Benchmark for SrB2S4 (R-3)

### Lattice constant a
| source | value | notes |
|---|---|---|
| DFT (PBEsol) | 8.598 Å | calculated |
| hybrid DFT (HSE06) | 8.665 Å | calculated |
| DFT (r2SCAN) | 8.685 Å | calculated |
| expt. | 8.605 Å | diffraction |

### Volume
| source | value | notes |
|---|---|---|
| r²SCAN+rVV10 | 21.9 Å³/atom | calculated |
| MACE-MPA-0 (machine-learned potential) | 23.37 Å³/atom | calculated |
| DFT (r2SCAN) | 22.59 Å³/atom | calculated |
| PET-MAD-S 1.6 (machine-learned potential) | 22.75 Å³/atom | calculated |
| BEEF-vdW | 23.27 Å³/atom | calculated |
| PBEsol+D3 | 20.85 Å³/atom | calculated |
| DFT (PBEsol) | 21.7 Å³/atom | calculated |
| hybrid DFT (HSE06) | 22.91 Å³/atom | calculated |
| expt. | 21.93 Å³/atom | diffraction |

### Lattice constant c
| source | value | notes |
|---|---|---|
| DFT (PBEsol) | 21.45 Å | calculated |
| DFT (r2SCAN) | 21.78 Å | calculated |
| hybrid DFT (HSE06) | 22.2 Å | calculated |
| expt. | 21.542 Å | diffraction |